According to DFT-PBEsol, Au substituting for Cd in hcp Cd (space group P63/mmc) (1 in 36) has a substitution energy E_sub of -0.38 eV.
According to DFT-PBEsol, Ni6PGa2 (space group P-62m) has an E_f of -0.46 eV per atom.
According to PBE+D3(BJ), WSeS (space group Cm) has a mean nearest-neighbour (NN) distance of sulfur for a coordination number of 3 of 2.405 angstrom and a mean nearest-neighbour (NN) distance of selenium for a coordination number of 3 of 2.539 angstrom.
At the vdW-DF2 level, a nanosheet of ε-InSe (number of layers: 3) shows a hole conductivity effective mass (directional harmonic mean) of 1.487 m0.
Measurements on InGaP2 (alloy, F-43m) find a band gap of 1.9 eV (295 K). According to DFT-r2SCAN, CuAu-ordered InGaP2 (space group P-4m2) has a calculated largest energy gap near the Fermi level of 1.424 eV and a calculated occupied-unoccupied gap of 1.424 eV.
At the DFT (LDA) level, As(Al) (q = 0) (next to 1 As and 3 Sb) in rhombohedral Al4 As2 P1 Sb1 (space group R3m) (32-atom host supercell) shows an average nearest-neighbor outward relaxation at the defect site of 0.123 angstrom and a largest displacement of a host atom of 0.168 angstrom.
At the DFT-PBE level, Va(Ge) (q = 0) in tetragonal Al1 Ge1 La1 (space group I4₁md) (30-atom host supercell) shows an average nearest-neighbor outward relaxation at the defect site of -0.254 angstrom and a largest displacement of a host atom of 0.294 angstrom.
According to PBE+D3(BJ), Te(Se) (q = 0) (site 6 of 7) in monoclinic Mo2 Se7 Te1 W2 (space group Pm) (24-atom host supercell, chemical potentials taken from the elemental phases) has an E_f of 0.81 eV.